{"formula": "magnesium telluride", "sg": "Fm3̄m", "xc": "PET-OMat-S+D3(BJ) (machine-learned potential)", "volume [Å³ per atom]": 25.4, "measured": "MgTe (P63mc): volume = 32.42 Å³/atom (diffraction)"}
{"formula": "MnFePt2", "sg": "I-4m2", "case": "-0.5% uniaxial strain along [001]", "xc": "r2SCAN+rVV10", "net moment [μB per atom]": 0.15}
{"formula": "rhombohedral lanthanum gallium oxide", "xc": "hybrid DFT (HSE06)", "calculated band gap [eV]": 5.06, "measured": "LaGaO3 (Pnma): band gap = 4.4 eV"}
{"formula": "scandium thiophosphate", "sg": "I4̄", "xc": "DFT (PBEsol)", "hole mass (harmonic mean over directions) [m_e]": 0.816}
{"formula": "WC-type vanadium(III) nitride", "xc": "DFT (PBEsol)", "remark": "without LO-TO splitting", "top optical phonon [cm⁻¹]": 609}
{"formula": "Sn₂ZrS₆", "sg": "C2/m", "case": "(001) plane strained biaxially by -0.75%", "xc": "GLLB-SC", "mean electron mass [electron masses]": 0.80}
{"formula": "aurous chloride", "sg": "P4₂/ncm", "xc": "r2SCAN+rVV10", "remark": "without LO-TO splitting", "top optical phonon [cm⁻¹]": 340}
{"formula": "anatase hafnium(IV) oxide", "xc": "DFT (PBEsol)", "remark": "without LO-TO splitting", "top optical phonon [cm⁻¹]": 656, "measured": "HfO2 (P21/c): highest zone-centre phonon = 773 cm⁻¹ (Raman scattering)"}
{"formula": "Pb3Tl2O5F2", "sg": "I4/mmm", "case": "on the lattice of Pb3In2O5F2", "xc": "DFT (r2SCAN)", "hole mass (harmonic mean over directions) [m_e]": 0.653}
{"formula": "ReTaS₃Te", "sg": "P3m1", "xc": "DFT (PBEsol)", "remark": "doubtful: it includes the strain energy of another functional's geometry", "energy of formation [eV per atom]": -0.50}
{"formula": "VTiGe₂", "sg": "R3̄m", "xc": "PET-MAD-S 1.6 (machine-learned potential)", "elastic constant C44 [GPa]": 110.4, "Poisson's ratio (Hill average)": 0.252, "longitudinal speed of sound in a polycrystal [km/s]": 5.602, "transverse speed of sound in a polycrystal [km/s]": 3.226, "elastic Debye temperature [K]": 421.5}
{"formula": "V₃Nb₃As₂", "sg": "R32", "case": "uniaxial strain ε = +0.8% along [112̄0]", "xc": "DFT (PBE)", "energy relative to the unstrained cell [meV/atom]": 0.613, "uniaxial stress, positive in tension [GPa]": 1.710}
{"formula": "La3FeAl2O9", "sg": "P4/mmm", "case": "-2% biaxial strain in the (110) plane", "xc": "DFT (PBEsol)", "strain normal to the (110) plane [%]": 1.310}
{"formula": "Ga5AlN6", "sg": "P3m1", "xc": "HSE06@PBE", "calculated smallest direct gap [eV]": 3.034}
{"formula": "TiPtSiGe", "sg": "Pmn21", "case": "+3% uniaxial strain along [100]", "xc": "DFT (PBE)", "volume [Å³ per atom]": 16.3}
{"formula": "ordered W₀.₅Mo₀.₅SeTe", "sg": "P3m1", "case": "uniaxial strain ε = -2.4% along [11̄00]", "xc": "PBE+D3(BJ)", "energy relative to the unstrained cell [meV/atom]": 6.562, "uniaxial stress, positive in tension [GPa]": -4.055}
{"formula": "ordered Mg₀.₇₅Zn₀.₂₅O", "sg": "R3̄m", "xc": "DFT (PBEsol)", "lattice constant a [Å]": 2.992, "lattice constant c [Å]": 29.22, "density [g/cm³]": 4.449, "mean distance to the nearest neighbour [Å]": 2.106, "shortest distance from Zn to another atom [Å]": 2.137}
{"formula": "tetragonal barium dioxide", "sg": "I4/mmm", "case": "[001], [100] shear strain component = +1.8%", "xc": "DFT (PBE)", "mean electron mass [electron masses]": 0.59}
{"formula": "FeMn₂CSn", "sg": "P4/mmm", "xc": "revPBE", "remark": "doubtful: it includes the strain energy of another functional's geometry", "energy of formation [eV per atom]": 0.05}
{"formula": "PtCoMn", "sg": "I4mm", "case": "with the lattice vectors of MnCoNi", "xc": "DFT (PBEsol)", "net moment [μB per atom]": 0.00}
{"formula": "ordered In₀.₂Al₀.₈N", "sg": "R3̄m", "case": "(0001) plane strained biaxially by -2.25%", "xc": "DFT (PBEsol)", "hole mass (harmonic mean over directions) [m_e]": 0.652, "energy relative to the unstrained cell [meV/atom]": 19.27, "mean in-plane stress, positive in tension [GPa]": -15.44}
{"formula": "NiFe₂", "sg": "P3̄m1", "xc": "DFT-LDA", "remark": "doubtful: it includes the strain energy of another functional's geometry", "energy of formation [eV per atom]": 0.09}
{"formula": "La2Ni7", "sg": "R-3m", "case": "-1% biaxial strain in the (0001) plane", "xc": "PET-MAD-S 1.6 (machine-learned potential)", "volume [Å³ per atom]": 14.4, "measured": "unstrained La2Ni7 (P63/mmc): volume = 15.21 Å³/atom (diffraction)"}
{"formula": "HfWSe2Te2", "sg": "P2/m", "xc": "PBE+SOC", "calculated band gap [eV]": 0.00}
{"formula": "monoclinic zirconium(IV) oxide", "case": "at 7.5 GPa", "xc": "HSE06@PBE", "calculated smallest direct gap [eV]": 6.077, "measured": "ZrO2 (monoclinic, P21/c) at ambient pressure: smallest direct gap = 5.3 eV (electron energy loss spectroscopy)"}
{"formula": "Al₂YScO₆", "sg": "Imm2", "xc": "MACE-MPA-0+D3(BJ) (machine-learned potential)", "lowest optical phonon at the zone centre (negative if imaginary) [cm⁻¹]": -78.05}
{"formula": "Ge₅Si₉", "sg": "Cm", "xc": "Tersoff (force field)", "bulk modulus [GPa]": 89}
{"formula": "LaNaAsI", "sg": "P4/mmm", "xc": "PBE+D3", "remark": "doubtful", "shear modulus (Hill average) [GPa]": 24.65, "Young's modulus (Hill average) [GPa]": 62.27, "elastic constant C11 [GPa]": 85.36, "elastic constant C12 [GPa]": 49.28, "elastic constant C13 [GPa]": 10.79, "elastic constant C33 [GPa]": 87.22}
{"formula": "Ni₂Sr₃O₅", "sg": "Immm", "case": "(100) plane strained biaxially by +1.2%", "xc": "vdW-DF2", "density of states within about 0.2 eV of the Fermi level [states/eV per atom]": 0.501, "spin polarisation near the Fermi level [%]": -61.78, "largest spin moment on one atom [μB]": 0.498, "energy relative to the unstrained cell [meV/atom]": 3.592, "mean in-plane stress, positive in tension [GPa]": 2.568}
{"formula": "Rh₃Nb", "sg": "Pm3̄m", "xc": "MACE-MPA-0 (machine-learned potential)", "volume [Å³ per atom]": 15.0, "measured": "volume = 14.43 Å³/atom (diffraction)"}
{"formula": "Cd₂Pt₂VCr", "sg": "Cm", "xc": "optB88-vdW", "density of states within about 0.4 eV of the Fermi level [states/eV per atom]": 0.921, "largest spin moment on one atom [μB]": 3.492}
{"formula": "ordered YSc₀.₅In₀.₅N₂", "sg": "R3m", "case": "(0001) plane strained biaxially by -4.5%", "xc": "PET-OMat-S (machine-learned potential)", "volume [Å³ per atom]": 12.6}